r²SCAN run on Sc2MnRuCo4C2 (I4/mmm) finished: D_calc = 7.112 g/cm^3, average nearest-neighbor distance = 2.102 Å, lattice parameter a = 5.476 Å, unit cell dimension c = 7.874 Å, Mn-site bond length averaged over the 2 nearest neighbours = 1.928 Å
r²SCAN+rVV10 run on C30H12O4 (P-1), under an applied pressure of 4 GPa finished: atomic volume = 8 Å3/atom; vs measured: C30H12O4 (P-1) at ambient pressure: volume 9.64 Å³/atom (100 K, diffraction)
HSE06 run on CdPb2S4Sn (R3m), in the Pb2CdSnSe4 lattice finished: computed bandgap energy = 1.5 eV
PET-MAD-S 1.6+D3(BJ) (machine-learned potential) run on MgSe4Y2 (C2) finished: atomic volume = 32 Å3/atom
r²SCAN run on Au2Lu (Cmmm), in the UAu2 lattice finished: mean density of states in a window of roughly ±0.4 eV centred on E_F = 0.561 states/eV per atom
N12 run on HfS2Se2Zr (Pm) (remark: doubtful: it includes the strain energy of another functional's geometry) finished: energy relative to the ordered Cm structure = -0.024 meV per atom
HSE12s run on Ru7Ti2 (Fmmm), uniaxial strain ε = +1.5% along [001] finished: atomic volume = 14 Å3/atom
r²SCAN run on Mg3Pb3Se5Te (P3m1), in the Mg3Cd3Se5Te lattice finished: average nearest-neighbor distance = 2.624 Å, Pb-site bond length averaged over the 4 nearest neighbours = 2.869 Å
r²SCAN+rVV10 run on Se6TiW2 (P-6m2) finished: D_calc = 7.528 g/cm^3, average nearest-neighbor distance = 2.538 Å, lattice parameter a = 3.353 Å, unit cell dimension c = 20.14 Å, Se-site bond length averaged over the 3 nearest neighbours = 2.538 Å
MACE-MPA-0+D3(BJ) (machine-learned potential) run on CsMg4SbAs2 (P4/mmm) (remark: without LO-TO splitting) finished: highest-frequency Γ mode without LO–TO splitting = 279 cm^-1
rVV10 run on CH4N2Te (Pnma) finished: atomic volume = 14 Å3/atom
r²SCAN+SOC run on Ge4Pd3Sr2Zn (P-4m2), uniaxial strain ε = -0.5% along [001] finished: computed bandgap energy = 0.0 eV
HSE06+D3 run on C2F3N (Cmc2_1), under an applied pressure of 3 GPa finished: atomic volume = 12 Å3/atom
r²SCAN run on Nb4GaC2P (P-6m2), at 1.5 GPa finished: mean density of states in a window of roughly ±0.2 eV centred on E_F = 0.355 states/eV per atom
r²SCAN run on ordered Si0.3Ge0.7 (I-4m2) finished: E_f = 0.0 eV/atom
N12 run on Ti3TaC2N2 (R-3m) finished: computed bandgap energy = 0.0 eV
PET-OMAD-S (machine-learned potential) run on S6Se2Sn3Ti (R-3m) finished: atomic volume = 23 Å3/atom
HSE06 run on AgAu2Pb (Cmc21) finished: lowest optical phonon frequency at Γ (imaginary shown as negative) = 29.74 cm^-1
PBEsol+U+SOC run on CdMnSSe (Pmm2), collinear AFM, moments changing sign from one (010) plane to the next (remark: doubtful: it includes the strain energy of another functional's geometry) finished: E − E_FM (FM-initialized reference) = 11.13 meV per Mn atom
r²SCAN run on BCuTi (Cmcm) finished: D_calc = 6.246 g/cm^3, average nearest-neighbor distance = 2.118 Å, lattice parameter a = 3.258 Å, lattice parameter b = 13.26 Å, unit cell dimension c = 3.009 Å, minimum nearest-neighbour distance for Cu = 2.267 Å
PBEsol+SOC run on CuPd5 (P-6m2) finished: mean density of states in a window of roughly ±0.2 eV centred on E_F = 1.683 states/eV per atom
PBEsol run on Mo5NbTaTi (I4mm) finished: E_f = -0.1 eV/atom
PBEsol run on IrLaO6Sb (P312), -3% (0001) biaxial strain finished: atomic volume = 14 Å3/atom
LDA run on Ni4Ta3 (I4/mmm) finished: mean density of states in a window of roughly ±0.2 eV centred on E_F = 0.523 states/eV per atom
TASK run on BaCaTe2 (P4/mmm), on the lattice of BaSrTe2 finished: computed bandgap energy = 3.0 eV
HSE06 run on AsMgP (C222), +1.5% [001]/[010] shear strain finished: computed bandgap energy = 1.8 eV
LDA run on SeZn (P4_2/mnm) finished: electron effective mass m* = 0.10 m_0; vs measured: SeZn (zincblende, F-43m): electron mass 0.14 m_e (300 K)
r²SCAN run on Ag3SnTe4 (Pmn2_1) finished: D_calc = 6.055 g/cm^3, average nearest-neighbor distance = 2.759 Å, lattice parameter a = 8.897 Å, lattice parameter b = 7.805 Å, unit cell dimension c = 7.525 Å, Sn-site bond length averaged over the 4 nearest neighbours = 2.793 Å
HSE06 run on AsAuO6Sr2 (C2/m), +0.75% (010) biaxial strain finished: electron effective mass m* = 2.65 m_0
PBEsol run on AsB2P3Sb2 (P3m1) finished: atomic volume = 18 Å3/atom
EAM (force field) run on TaPt (Pm-3m) finished: atomic volume = 18 Å3/atom
r²SCAN run on As2Ga3LiSe2 (P-4m2) finished: m_h* (harmonic average over directions) = 0.286 m_0, G_Hill = 29.37 GPa, polycrystalline Young's modulus (Hill) = 74.26 GPa, C11 = 116.8 GPa, C12 = 16.04 GPa